Computed values

crystal	space group	case	theory	remark	result	experimental value
ZrReS4	P-6m2	-	DFT (r2SCAN)	-	density of states within about 0.2 eV of the Fermi level 0.498 states/eV per atom; spin polarisation near the Fermi level 34.58 %; largest spin moment on one atom 0.104 μB	-
SnReS4	P3m1	at 1.5 GPa	LDA (VWN)	-	density of states within about 0.2 eV of the Fermi level 0.540 states/eV per atom; spin polarisation near the Fermi level 46.63 %; largest spin moment on one atom 0.518 μB	-
ZrNiSi2	Pmn21	+0.8% biaxial strain in the (001) plane	DFT-PBE	-	density of states within about 0.2 eV of the Fermi level 0.287 states/eV per atom; energy relative to the unstrained cell 1.520 meV/atom; mean in-plane stress, positive in tension 2.177 GPa	-
iron(II) fluoride	P42/mnm	-2% uniaxial strain along [110]	DFT-PBEsol	not the ground state	density of states within about 0.2 eV of the Fermi level 0.661 states/eV per atom; spin polarisation near the Fermi level -100 %; largest spin moment on one atom 3.668 μB; energy relative to the unstrained cell 2.960 meV/atom; uniaxial stress, positive in tension -3.275 GPa	unstrained FeF2 (rutile, P42/mnm): ordered moment = 3.93 μB (single crystal, for Fe, high-energy nonresonant magnetic x-ray diffraction)